First-principles data

Task: estimate the PBEsol result for monoclinic SnHgAg₂STe₃ in Cc, #9.
Answer: atomic volume 30 A^3/atom

Task: estimate the PBEsol result for Sc4TiTe3 in Pm-3m.
Answer: atomic volume 24 A^3/atom

Task: estimate the PET-OMat-S (machine-learned potential) result for rhombohedral Ga₂NiCo₄Ru in R-3m, #166.
Answer: atomic volume 12 A^3/atom

Task: estimate the rev-vdW-DF2 result for trigonal ZrHf₄S₉Te in P3m1, #156.
Answer: atomic volume 23 A^3/atom

Task: estimate the SevenNet-l3i5 (machine-learned potential) result for trigonal Al₄Cu₅Pt in P3m1, #156 (ε_biax = -2.4% in the (0001) plane).
Answer: atomic volume 14 A^3/atom

Task: estimate the PBEsol result for CrGa in I-4m2.
Answer: atomic volume 14 A^3/atom
In the lab, CrGa (R-3m) shows a volume of 13.78 Å³/atom (diffraction).

Task: estimate the PET-MAD-S 1.6+D3(BJ) (machine-learned potential) result for monoclinic C₅FeO₅ in C2/c, #15.
Answer: atomic volume 15 A^3/atom
Experimentally, it has a volume of 16.01 Å³/atom (diffraction).

Q: What does HSE06+D3 give for Ag2TeI6 in R-3?
A: The atomic volume is 37 A^3/atom.

Task: estimate the PBEsol result for PbSn2ZnTe4 in P4mm.
Answer: atomic volume 30 A^3/atom

Q: What does r2SCAN give for rhombohedral ZnSn₃Te₄ in R-3m, #166?
A: The atomic volume is 30 A^3/atom.

Task: estimate the PBEsol result for tetragonal RhRuTi₄ in P4/mmm, #123.
Answer: atomic volume 15 A^3/atom

Q: What does PBEsol give for trigonal LuY₃La₂O₉ in P3m1, #156 (ε_biax = +1.6% in the (10-10) plane)?
A: The atomic volume is 14 A^3/atom.

Task: estimate the PBEsol result for orthorhombic Mn₆CrTi₅ in Immm, #71 (under 10 GPa).
Answer: atomic volume 12 A^3/atom

Q: What does PET-OMat-S (machine-learned potential) give for hexagonal gallium(II) sulfide in P6₃/mmc, #194 (starting from the wurtzite structure)?
A: The atomic volume is 22 A^3/atom.

Q: What does MACE-MPA-0+D3(BJ) (machine-learned potential) give for orthorhombic silicon disulfide (-1% [001] uniaxial strain)?
A: The atomic volume is 24 A^3/atom.
Measurements on unstrained SiS2 (Ibam) find a volume of 24.96 Å³/atom (diffraction).

Q: What does HISS give for cubic Co₅Hf in F-43m, #216?
A: The atomic volume is 14 A^3/atom.

Task: estimate the r2SCAN+rVV10 result for trigonal NiSn₂F₆ in P-3, #147 (alternating spin-up and spin-down (10-11) planes).
Answer: atomic volume 14 A^3/atom

Q: What does PBEsol give for tetragonal InNd₂NO₃ in I4mm, #107?
A: The atomic volume is 15 A^3/atom.

Q: What does r2SCAN+D3(BJ) give for InSe3 in Cmcm?
A: The atomic volume is 24 A^3/atom.

Task: estimate the r2SCAN result for TiCo in Pnma.
Answer: atomic volume 13 A^3/atom

Task: estimate the rev-vdW-DF2 result for trigonal Pt₂Hf₂S₃Se₅ in P3m1, #156 (under 4 GPa).
Answer: atomic volume 20 A^3/atom

Task: estimate the HSE06 result for tetragonal Sn₄PdNiRu₂Ta₄ in I-4, #82.
Answer: atomic volume 19 A^3/atom

Q: What does PBEsol give for FeRh4ZnCd2 in P4/mmm (remark: not the ground state)?
A: The atomic volume is 15 A^3/atom.

Q: What does PET-OMat-S (machine-learned potential) give for monoclinic Zn₈SeS₃Te₄ in C2, #5?
A: The atomic volume is 25 A^3/atom.